Calculated properties

r²SCAN gives BaHg2 (P6/mmm) a ρ of 9.25 g/cc, an E$_{hull}$ (compound itself excluded from the hull) of -59 meV/atom, a cohesive energy (E$_{coh}$) of 1.57 eV atom⁻¹ and a D(E$_{F}$) of 0.85 per eV per atom.
r²SCAN gives tetragonal Be$_{2}$SiSe$_{4}$ (No. 82) a static dielectric constant κ of 8.4.
r²SCAN+rVV10 predicts that tetragonal Th$_{2}$Sb$_{2}$AsS (No. 129) has a total magnetic moment per atom of 0.00 μB/atom.
r²SCAN+rVV10 predicts that trigonal Na$_{3}$YBi$_{2}$ (No. 164) has a mean atomic volume of 27.5 A^3/atom.
r²SCAN, averaged at 300 K gives tetragonal Cd$_{3}$ZnGe$_{4}$O$_{12}$ (No. 88) a mean hole effective mass m$_{h}$* of 37.09 mₑ.
strained cells' stresses (r²SCAN) gives AcGaAlH (P3m1) (temperature: 300, bands: hse06, carriers: holes, doping: 19) a longitudinal elastic constant c$_{l}$ (input to AMSET) of 143 GPa.
r²SCAN predicts that trigonal Li$_{3}$YN$_{2}$ (No. 164) has a calculated VBM–CBM gap of 1.97 eV.
r²SCAN predicts that YAl6SiP8 (P3m1) has a formation energy of -0.71 eV atom⁻¹.
r²SCAN gives cubic zirconium(IV) oxide (No. 225) (remark: without LO-TO splitting) a highest phonon wavenumber at q = 0 (without LO–TO splitting) of 575 cm-1. In the lab, ZrO2 (monoclinic, P21/c) shows a highest zone-centre phonon of 753 cm⁻¹ (powder, Raman spectroscopy).
r²SCAN predicts that orthorhombic Pb$_{2}$NbW$_{2}$O$_{8}$ (No. 47) has a mean atomic volume of 14.1 A^3/atom.
phonons alone in r²SCAN, at 300 K gives YbOs2P2 (I4/mmm) a r2SCAN electron mean free path at room temperature of 12.9 nm.
r²SCAN gives rhombohedral CaAc$_{3}$P$_{2}$Te$_{2}$ (No. 166) a calculated VBM–CBM gap of 0.00 eV.
DD-r²SCANH with spin-orbit coupling predicts that rhombohedral RbBaBr$_{3}$ (No. 161) has an E$_{g}$^dir − E$_{g}$ (DD-r2SCANH) of 0.00 eV.
r²SCAN, of the electrons alone, at long wavelengths gives rhombohedral NaTaO$_{3}$ (sodium metatantalate) (No. 160) a refractive index (RI) of 2.130 and a refractive index anisotropy (Δn) of 0.020.
r²SCAN+rVV10 gives rhombohedral AcGaO$_{3}$ (No. 160) a total magnetic moment per atom of 0.00 μB/atom.
r²SCAN predicts that tetragonal Ca$_{5}$AuGa$_{2}$ (No. 140) has a ρ of 3.91 g/cc, an E$_{hull}$ (compound itself excluded from the hull) of 32 meV/atom, a cohesive energy (E$_{coh}$) of 2.94 eV atom⁻¹ and a D(E$_{F}$) of 0.68 per eV per atom.